Computed values

| Formula | Space group | Case | Method | Remark | Result | expt. |
|---|---|---|---|---|---|---|
| BaSrHfS4 | #63 | - | r²SCAN | doubtful | hole effective mass m_h* harmonically averaged over directions 0.839 m_0 | - |
| CaIn2CdCl6 | #146 | - | PBEsol | - | E_f -1.36 eV per atom | - |
| TaRh2 | #63 | - | TASK | - | electronic DOS in a window of about ±0.2 eV centered on the Fermi energy 0.600 states/eV per atom | - |
| NbRhCu2Ni2 | #44 | - | revTPSS | - | electronic DOS in a window of about ±0.2 eV centered on the Fermi energy 0.704 states/eV per atom | - |
| Ni7GeAs2 | #139 | - | r²SCAN | - | E_f -0.25 eV per atom | - |
| Nb2CoCu | #139 | - | PET-OMat-S (machine-learned potential) | - | bulk modulus B 175 GPa | - |
| orthorhombic plumbous oxide | - | at 0.5 gigapascals | HSE06+D3 | - | d_max from Pb to its first coordination shell 2.459 angstrom; volumetric strain -2.823 % | - |
| YCrNi6 | #123 | - | LDA | doubtful | magnetocrystalline anisotropy energy (positive for an easy axis) -0.009 meV per atom; magnetocrystalline anisotropy constant K (K > 0 for an easy axis) -0.124 MJ/m³ | - |
| CsKO2 | #15 | - | r²SCAN | - | lattice constant a 7.232 angstrom; cell length b 7.392 angstrom; length of lattice vector c 6.953 angstrom; theoretical density 3.700 g cm⁻³; average nearest-neighbor distance ⟨d_NN⟩ 2.126 angstrom; cell angle beta (conventional cell) 99.79 ° | - |
| Sc4CPb2 | #139 | - | PBEsol | without LO-TO splitting | highest optical phonon frequency at Γ 546 cm-1 | - |
| molybdenum(IV) telluride | #187 | at 2 gigapascals | LDA | - | volume per atom 23.6 A^3/atom | MoTe2 (P63/mmc) at ambient pressure: volume 24.96 Å³/atom (diffraction) |
| Hg7Ag2 | P-31m | on the lattice of Au7Ag2 | BEEF-vdW | - | electronic DOS in a window of about ±0.2 eV centered on the Fermi energy 0.327 states/eV per atom | - |
| CuFe2CoNi | #99 | - | PET-OMat-S (machine-learned potential) | - | lowest zone-center optical phonon frequency (negative if imaginary) 58.41 cm-1 | - |
| Zr2NiSi | Amm2 | - | vdW-DF2 | doubtful: it includes the strain energy of another functional's geometry | energy relative to the Pmma ordering -63.46 meV per atom | - |
| Ti2MnIr2PdAl2 | #115 | - | r²SCAN | - | E_f -0.89 eV per atom | - |
| Cu2Zn3Ga3 | R32 | - | HSE06 | - | electronic DOS in a window of about ±0.2 eV centered on the Fermi energy 0.131 states/eV per atom | - |
| Ag2InGaO4 | #149 | - | M06-HF | - | median optical excitation energy 16.40 eV | - |
| Re2S2TeSe | #44 | - | r²SCAN | - | electronic DOS in a window of about ±0.4 eV centered on the Fermi energy 0.140 states/eV per atom | - |
| TaPtGe | #11 | - | LDA | - | electronic DOS in a window of about ±0.2 eV centered on the Fermi energy 0.378 states/eV per atom | - |
| NiPd2Fe | #123 | +1% (001) biaxial strain | MVS | - | total magnetic moment per atom 1.19 Bohr magnetons per atom | - |
| EuCu | P63/mmc | - | HSE06 | - | E_f -0.11 eV per atom | - |
| Sn2H2Cl4 | #14 | - | PBEsol+D3(BJ) | doubtful | hole effective mass m_h* harmonically averaged over directions 2.392 m_0 | - |
| shandite-type Rh3Pb2S2 | - | +1.6% biaxial (0001) strain at constant perpendicular cell length | PET-OMAD-S (machine-learned potential) | - | strain energy E_s 6.574 meV per atom; average in-plane stress (tensile positive) 3.374 GPa | - |
| MoW5Ir4Ni2 | #8 | -1.2% (001) biaxial strain | PET-OMAD-S (machine-learned potential) | - | volume per atom 14.2 A^3/atom | - |
| Cr4Mo3 | C2/m | - | BEEF-vdW | - | reflectance R at λ = 589 nm 66.54 %; real part of the complex refractive index at 589 nm 3.937; extinction coefficient at 589 nm 4.763; real part of the complex refractive index at 193 nm 0.735; extinction coefficient at 193 nm 2.824 | - |
| InBN2 | #160 | - | PBEsol | - | electron band mass 0.17 m_0 | - |
| Pd2PtC2 | C2 | -4.5% biaxial strain in the (010) plane, other dimensions held | optB88-vdW | - | electronic DOS in a window of about ±0.2 eV centered on the Fermi energy 0.392 states/eV per atom | - |
| Ta3Nb2Al6 | #65 | - | PBEsol | - | volume per atom 16.3 A^3/atom | - |
| MnPbSb2O8 | Cmmm | - | optB88-vdW | - | total magnetic moment per atom 0.29 Bohr magnetons per atom | - |
| V11Co | #71 | +2.4% strain along the [001] axis, no transverse cell relaxation | PBEsol | - | calculated bandgap energy 0.00 eV | - |
| Rh2CoAgAl4 | #166 | - | r²SCAN | - | electronic DOS in a window of about ±0.2 eV centered on the Fermi energy 0.500 states/eV per atom | - |
| C4H5N3Te | #2 | - | HSE03+SOC | - | calculated minimum vertical band gap 3.496 eV; hole effective mass m_h* harmonically averaged over directions 2.390 m_0 | - |